Calculated properties

Calculations on a (110) film of SrTcO3 (~10 Å thick, indexed on the ordered crystal's axes) with DFT-PBEsol yield a length of lattice vector a of 4.231 Å, a cell parameter along the b axis of 6.897 Å, a mean NN distance of 1.971 Å and a thickness t measured between outermost atomic centres of 9.153 Å. Calculations on a (100) film of Pt3Ni (film thickness ~8 Å) with PBEsol+DMFT yield a maximum dynamically screened moment of a d shell in the paramagnetic state of 0.593 Bohr magnetons, a max. instantaneous d moment of 1.062 Bohr magnetons and a quasiparticle mass renormalization of 1.568. Calculations on V_Ag^{0} (site 1 of 2) in Ag3GaAl2 in Pmmn, No. 59 (supercell size: 24 atoms) with DFT-r2SCAN yield an average outward breathing displacement of the defect's nearest neighbours of -0.057 Å and a maximum displacement of a host atom from its unrelaxed position of 0.118 Å. With r²SCAN+rVV10, we obtain for Co13Au2Ni12 in Cm, No. 8 (closely spaced impurity pair) (remark: doubtful: it includes the strain energy of another functional's geometry) a pair interaction energy (negative = attractive) of -0.093 eV. With DFT (LDA), we obtain for Ag_Hf in HfGeO4 in C2/c, No. 15 (site fraction 1/4) a total spin moment ms of the cell of 0.985 Bohr magnetons and a largest atomic spin magnetic moment of 0.283 Bohr magnetons. With DFT-HSE06, we obtain for the (1 0 1) scheelite ScVO4 surface (slab thickness = 4.4 Å) a theoretical lowest direct bandgap of 5.076 eV. Measurements on bulk ScVO4 (I41/amd) find an optical gap of 3.49 eV (77 K, lowest band of the luminescence excitation spectrum). Calculations on a neutral Zr vacancy (8-fold site) in Zr5Sb3 in P63/mcm (32-atom cell) with DFT (LDA) yield a density of states within about 0.4 eV of the Fermi energy of 0.844 states/eV per atom. With PET-OMat-S+D3(BJ) (machine-learned potential), we obtain for Ga4TeSeS2 in Pm, No. 6 a modulus of rigidity (Hill average) of 19.10 GPa, an E_Hill of 47.34 GPa and a Poisson's ratio (Voigt–Reuss–Hill average) of 0.239. Calculations on Ta3V2C5 in I4/mmm, No. 139 with DFT-HSE06 (remark: doubtful: it includes the strain energy of another functional's geometry) yield an enthalpy of formation of -0.6 eV atom⁻¹. With DFT-PBEsol, we obtain for Sc_Zr in a sheet of ZrTiSe2Te2 (site fraction 1/12) a length of lattice vector a of 3.657 Å, a cell parameter along the b axis of 6.369 Å, a thickness t measured between outermost atomic centres of 3.654 Å, an avg. dopant–NN distance (6 neighbors) of 2.722 Å and a relative variation of the area per atom of 0.137 %. With r²SCAN+D3(BJ)+SOC, we obtain for the (1 1 0) Hf2MoPd surface in Fm-3m, No. 225 (slab thickness = 4.6 Å) a workfunction of 4.1 eV. Calculations on V_Se^{0} (site 2 of 2) in Sc6PtP2Se3 in P-1, No. 2 (supercell size: 36 atoms) with r²SCAN+D3(BJ) yield a density of states within about 0.4 eV of the Fermi energy of 0.523 states/eV per atom.